Q: What does evGW0@PBEsol give for BaAl2Zr2O8 (P-3)?
A: The theoretical minimum direct band gap is 6.573 eV.

Q: What does HSE06+D3(BJ) give for C17H22B10 (P-1) (at 1 GPa)?
A: The theoretical minimum direct band gap is 2.676 eV.

Q: What does HSE06 give for BaGa2B2O7 (R32)?
A: The theoretical minimum direct band gap is 5.794 eV.

Task: estimate the r2SCAN result for cubic In2Ge2O7 (+2.4% uniaxial strain along [110]).
Answer: theoretical minimum direct band gap 1.974 eV
Experimentally, unstrained In2Ge2O7 (C2/m) has a band gap of 4.43 eV.

Task: estimate the HSEsol result for CdPb4Te5 (P-6m2).
Answer: theoretical minimum direct band gap 1.063 eV

Task: estimate the vdW-DF-cx result for LiICl2 (P63/mmc) (at 2 GPa).
Answer: theoretical minimum direct band gap 0.344 eV

Q: What does r2SCAN50 give for C18H10Cl2O2S2 (P-1) (at 3 GPa)?
A: The theoretical minimum direct band gap is 4.209 eV.
In the lab, C18H10Cl2O2S2 (P-1) at ambient pressure shows an optical gap of 2.08 eV (295 K, optical spectroscopy).

Task: estimate the r2SCAN0 result for SnHf2SSe5 (P3m1) (-1% biaxial strain in the (0001) plane).
Answer: theoretical minimum direct band gap 2.695 eV

Task: estimate the GW (G0W0 from PBEsol) result for AlGa2PAs2 (Imm2) (-3% biaxial strain in the (010) plane, other dimensions held).
Answer: theoretical minimum direct band gap 1.860 eV

Task: estimate the DD-r2SCANH result for ZnKRbSe (F-43m) (on the lattice of RbKZnTe).
Answer: theoretical minimum direct band gap 2.764 eV

Task: estimate the HSE06+D3 result for C6Cl6 (P21/c).
Answer: theoretical minimum direct band gap 4.648 eV

Task: estimate the r2SCAN result for Bi2Cd2MgCaBa2As2 (Cm).
Answer: theoretical minimum direct band gap 0.551 eV

Q: What does HSE06 give for H2Ca2O3 (P-3m1) (-1.6% uniaxial strain along [11-20])?
A: The theoretical minimum direct band gap is 5.704 eV and the median ħω of optical transitions is 11.78 eV.

Task: estimate the HSE06@PBE result for Ga7InSe7S (P3m1) (+3% biaxial strain in the (0001) plane).
Answer: theoretical minimum direct band gap 0.866 eV

Q: What does HSE06 give for AlNa2BO4 (I-4)?
A: The theoretical minimum direct band gap is 6.637 eV.

Q: What does GW (G0W0 from HSE06) give for Mg2HgZnTe4 (Cm)?
A: The theoretical minimum direct band gap is 2.226 eV.